Calculated properties

## barium tin telluride BaSn2Te3 (P-3m1)
PET-OMat-S (machine-learned potential) results
G_Hill: 19.57 GPa
Hill Young's modulus EH: 49.41 GPa
second-order elastic constant C11: 58.25 GPa
second-order elastic constant C12: 16.46 GPa
second-order elastic constant C13: 27.69 GPa
second-order elastic constant C33: 52.12 GPa

## InGaPSb (R3m), +3.6% [0001] uniaxial strain
WC results
density of states within about 0.2 eV of the Fermi energy: 0.108 states/eV per atom
strain energy Es: 10.15 meV atom⁻¹
σ (uniaxial, tension positive): 3.173 GPa

## intermetallic Li6YLuBi4 (C2/m)
r2SCAN+D3(BJ) results
formation enthalpy: -0.81 eV atom⁻¹

## HfTe2 (hafnium ditelluride) (P63mc), external pressure of 6 GPa
rev-vdW-DF2 results
atomic volume: 27.4 Å³/atom

## barium arsenide BaAs2 (P21/m), constrained to the CaAs2 lattice
PBEsol results
density of states within about 0.2 eV of the Fermi energy: 0.169 states/eV per atom

## intermetallic Ni4Au (C2/m)
r2SCAN results
atomic volume: 12.3 Å³/atom

## fluorite-type chromium dioxide (Fm-3m)
LDA results
net spin moment: 0.67 μB/atom
expt.: CrO2 (tetragonal, P42/mnm): saturation moment per atom 0.667 μB (low temperature)

## Ag2O3 (silver(III) oxide) (Fdd2)
LDA results
atomic volume: 11.9 Å³/atom
expt.: volume 12.36 Å³/atom (diffraction)

## magnesium mercury zinc selenide Mg2HgZn2Se5 (R3m)
HSE06 results
formation enthalpy: -0.96 eV atom⁻¹

## BaLuO6Br (P312)
MACE-MPA-0 (machine-learned potential) results
formation enthalpy: -1.60 eV atom⁻¹

## Cu3AsS4 (I-42m)
HSE06 results
remark: doubtful
computed Eg: 0.72 eV
expt.: band gap 1.2 eV

## barium gold phosphide BaAu2P4 (I4/mmm)
MACE-MPA-0 (machine-learned potential) results
remark: without LO-TO splitting
highest optical phonon frequency at Γ: 360 cm⁻¹